EAM (force field) predicts that Pt₃Pd₂ (I4/mmm, tetragonal) has a bulk modulus B_0 of 271 GPa.
PBEsol gives Ta₃SiGe₄ (P-43m, cubic) a V/N of 23.9 A^3/atom.
HSE06 gives a Ge atom occupying a Pt lattice site in Cu3Au-type Pt₃In (1/24 substitution) (remark: doubtful) an energy of substitution of -0.64 eV.
HSE06 predicts that the (11-20) surface of AgCu6 (R-3) (3.4 Å film) has a calculated energy band gap of 0.00 eV.
As measured, PbS0.5Se0.5 (alloy, Fm-3m) has a band gap of 0.33 eV (300 K). BEEF-vdW predicts that Pb₂SSe (Fmmm, orthorhombic) has a calculated energy band gap of 0.50 eV.
PBEsol+DMFT gives full-Heusler Co₂FeSi a largest long-lived d-shell local moment in the paramagnetic state of 2.481 μB and a largest instantaneous d-shell magnetic moment of 2.695 μB.
MACE-MPA-0 (machine-learned potential) gives Co substituting for Al (site 2 of 2) in D022 NbAl3 (I4/mmm) (1 in 27) an energy of substitution of 0.67 eV.
PBEsol predicts that InGa₂PSb₂ (Cm, monoclinic) has an E_form of -0.13 eV/atom.
rVV10 gives TiSTe (R-3m, rhombohedral) a mean density of states in a window of roughly ±0.2 eV centred on E_F of 0.499 states/eV per atom.
HSE06 predicts that a neutral Ge vacancy (site 3 of 6) in Ge₁₁C (C2, monoclinic) (24 atoms per supercell) has a calculated energy of the lowest unoccupied state relative to the highest occupied state of 0.081 eV.
PBEsol predicts that CrAs2 (C2/m) has a cell length a of 8.804 Å, a lattice parameter b of 3.173 Å, a lattice parameter c of 7.323 Å, a theoretical density of 7.556 g/cm^3, an average nearest-neighbor distance of 2.454 Å and a ∠(a, c) of the conventional cell of 119.8 °.
HSE06 gives Y₄Ir₄Ga (C2/m, monoclinic) a mean density of states in a window of roughly ±0.4 eV centred on E_F of 0.425 states/eV per atom.
SOGGA gives IrGe(100) (Pnma, orthorhombic) (13.9 Å thick film) (remark: doubtful: it includes the strain energy of another functional's geometry) an E_surf of 2.46 J/m2.
PET-OMAD-S (machine-learned potential) predicts that a Ga atom occupying a Si lattice site in LiNi₂Si (Fm-3m, cubic) (1/8 substitution) has an energy of substitution of 0.72 eV.
r2SCAN predicts that LaCoBC (P4/nmm, tetragonal) has a mean density of states in a window of roughly ±0.2 eV centred on E_F of 0.679 states/eV per atom, a spin polarization near the Fermi level of -70.99 % and a maximum local spin moment of 0.841 μB.
r2SCAN gives TaMo₂CN₂(11-20) (P-6m2, hexagonal) (4.3 Å thick film) a WF of 4.17 eV.